{"formula": "GeS2", "sg": "Fdd2", "case": "(010) facet, 15.0 Å thin film", "xc": "HISS", "remark": "doubtful: it includes the strain energy of another functional's geometry", "γ_surf [J/m^2]": 0.29}
{"formula": "Ru7IrSi8", "sg": "Fmmm", "xc": "HISS", "remark": "doubtful", "average DOS within approximately ±0.4 eV of the Fermi level [states/eV per atom]": 0.119}
{"formula": "VSn2O6", "sg": "C2/m", "xc": "HISS", "remark": "doubtful", "harmonic average of the effective mass of holes over crystal directions [mₑ]": 1.499}
{"formula": "tetradymite (Bi2Te2S)", "sg": "R-3m", "case": "antimony substitutional on bismuth, 1-in-14 replacement", "xc": "HSE06+D3", "computed largest gap near E_F [eV]": 0.834, "computed highest occupied to lowest unoccupied eigenvalue gap [eV]": 0.834, "expt.": "undoped Bi2Te2S (R-3m): band gap = 0.22 eV (polycrystal, from the Seebeck coefficient against temperature)"}
{"formula": "LaCuCdAs2", "sg": "P3m1", "case": "neutral lanthanum vacancy, pure-element reservoirs, 45-atom supercell", "xc": "PET-OMat-S+D3(BJ) (machine-learned potential)", "energy of formation [eV]": 5.24}
{"formula": "LaCu2SnSb", "case": "(110) film, about 9 Å thick ({100} on the underlying tetragonal axes)", "xc": "BLYP", "work function [eV]": 3.32}
{"formula": "RbFeS2", "sg": "C2/c", "case": "(001) facet, 9.5 Å thin film", "xc": "LDA", "remark": "doubtful: it includes the strain energy of another functional's geometry", "γ_surf [J/m^2]": 0.75}
{"formula": "LiZnPO4", "sg": "I-4", "case": "As substituting for P, 1 in 5", "xc": "HSE06", "computed largest gap near E_F [eV]": 5.876, "computed highest occupied to lowest unoccupied eigenvalue gap [eV]": 5.876}
{"formula": "TaNbCo4", "sg": "P-6m2", "xc": "r2SCAN", "lattice constant a [angstrom]": 4.785, "c [angstrom]": 7.863}
{"formula": "LiTaCoAl", "sg": "F-43m", "case": "(110) facet, 16.6 Å thin film", "xc": "PBEsol", "work function [eV]": 3.55}
{"formula": "Mg5Zr2Ta2", "sg": "Immm", "xc": "AM05", "remark": "doubtful: it includes the strain energy of another functional's geometry", "ΔH_mix relative to Mg5Zr4 (I4/mmm) and Mg5Ta4 (I4/mmm) [meV/atom]": 24.65}
{"formula": "Sc6Ga2N", "sg": "Fm-3m", "case": "zinc substitutional on gallium, 1-in-8 replacement", "xc": "r2SCAN", "average DOS within approximately ±0.4 eV of the Fermi level [states/eV per atom]": 0.836}